Li4AlGa3O8 [No. 1]
functional: MACE-MPA-0 (machine-learned potential)
cell volume per atom: 11.1 Å^3/atom

SrCu6F8 [No. 148]
functional: DFT-PBEsol
cell volume per atom: 12.3 Å^3/atom

Pb2AlNbO6 [No. 225], +2.4% uniaxial strain along [110]
functional: DFT-HSE06
cell volume per atom: 12.1 Å^3/atom

Cs2K2HfSe4 [No. 21]
functional: DFT-PBEsol
cell volume per atom: 47.7 Å^3/atom

Ca3Sc3Sn2TaO14 [No. 150]
functional: DFT-PBEsol
cell volume per atom: 13.8 Å^3/atom

Pt3Ni7 [No. 38]
functional: DFT-r2SCAN
cell volume per atom: 12.1 Å^3/atom

LaGeTe3 [P-31m]
functional: r²SCAN+D3(BJ)
cell volume per atom: 36.9 Å^3/atom

C20H14N2O8 [P-1], at 8 GPa
functional: HSE06+D3(BJ)
remark: doubtful: the cell isn't fully relaxed
cell volume per atom: 7.6 Å^3/atom
experiment: C20H14N2O8 (P-1) at ambient pressure: volume = 9.84 Å³/atom (296 K, diffraction)

La3Hg3Sb4 [No. 220]
functional: r²SCAN+D4
cell volume per atom: 28.6 Å^3/atom

MgSbSe2I [C2/m]
functional: DFT-HSE06
cell volume per atom: 28.1 Å^3/atom

CdI2-type vanadium ditelluride, +3% biaxial strain in the (0001) plane
functional: r²SCAN+rVV10
cell volume per atom: 26.5 Å^3/atom
experiment: unstrained VTe2 (C2/m): volume = 24.47 Å³/atom (diffraction)

C4H12Br4FeP [No. 216], at 0.5 GPa
functional: r²SCAN+D3(BJ)
cell volume per atom: 14.4 Å^3/atom